Calculated properties

Calculations on Cd₃S₂Se [No. 160] with Stillinger-Weber (force field) yield a volume per atom of 25.8 Å³ per atom.
With PBEsol+D3(BJ), we obtain for C3Se2 [Cmce] (on the lattice of C3S2) a calculated smallest valence-to-conduction band gap at the same k-point of 1.266 eV.
With TM, we obtain for L12 Pd₃Sn a formation energy per atom of -0.59 eV atom⁻¹.
Calculations on cubic perovskite BaNbO3 [Pm-3m] (-0.5% biaxial strain in the (111) plane) with SCAN+rVV10 yield a volume per atom of 13.6 Å³ per atom. In the lab, unstrained BaNbO3 (Pm-3m) shows a volume of 13.18 Å³/atom (diffraction).
With r²SCAN, we obtain for CoCu₂GeTe₄ [No. 121] (remark: not the ground state) a DOS near EF (about ±0.2 eV) of 0.215 states/eV per atom, a spin polarisation of the electronic states near the Fermi level of -18.97 % and a largest local magnetic moment (spin contribution) of 2.210 μ_B.
Calculations on ordered Mg₀.₂₅Cd₀.₇₅O [No. 47] (+3% (001) biaxial strain, out-of-plane dimension fixed) with PET-OMat-S (machine-learned potential) yield an elastic strain energy of 19.05 meV atom⁻¹ and a mean in-plane normal stress in the tension-positive convention of 7.519 GPa.
With HSE06+D3, we obtain for C₁₈H₁₀Cl₂O₂S₂ [No. 2] (at 2 GPa) a calculated smallest valence-to-conduction band gap at the same k-point of 1.954 eV. In experiments on C18H10Cl2O2S2 (P-1) at ambient pressure, the optical gap is 2.08 eV (295 K, optical spectroscopy).
With TM, we obtain for cubic perovskite BaNpO₃ a volume per atom of 16.9 Å³ per atom.
With optB88-vdW, we obtain for CoGeTi [No. 189] a total magnetic moment per atom of 0.00 μB per atom.
With r²SCAN, we obtain for AgNb₃Ta₂ [No. 65] a volume per atom of 17.9 Å³ per atom.
Calculations on Sc2In3BN6 [P3m1] with SevenNet-l3i5 (machine-learned potential) yield a formation energy per atom of -0.13 eV atom⁻¹.
With OFR2, we obtain for AsBaO₆Sb [No. 162] a calculated VBM–CBM gap of 2.86 eV.
With LDA, we obtain for CsCl-type FeRh a DOS near EF (about ±0.2 eV) of 1.379 states/eV per atom, a mean carrier speed at the Fermi energy of 2.894 10⁵ m/s, a spin polarisation of the electronic states near the Fermi level of -47.15 %, a Voigt–Reuss–Hill shear modulus of 74.48 GPa, an aggregate Young's modulus Y (VRH) of 199.3 GPa and an elastic stiffness constant C11 of 257.2 GPa. Measurements on it find a Young's modulus of 170 GPa (measured Young's modulus).
With mBEEF, we obtain for CoY [No. 63] (under uniaxial strain of -3% in the [100] direction) a DOS near EF (about ±0.2 eV) of 0.865 states/eV per atom, a mean carrier speed at the Fermi energy of 1.965 10⁵ m/s, an elastic strain energy of 2.967 meV atom⁻¹ and a uniaxial stress σ (positive in tension) of -1.623 GPa.
With HISS, we obtain for Sc2RuCu [Fm-3m] a calculated VBM–CBM gap of 0.00 eV.
With PBEsol, we obtain for Fe4CoGa2 [R-3m] a calculated VBM–CBM gap of 0.00 eV.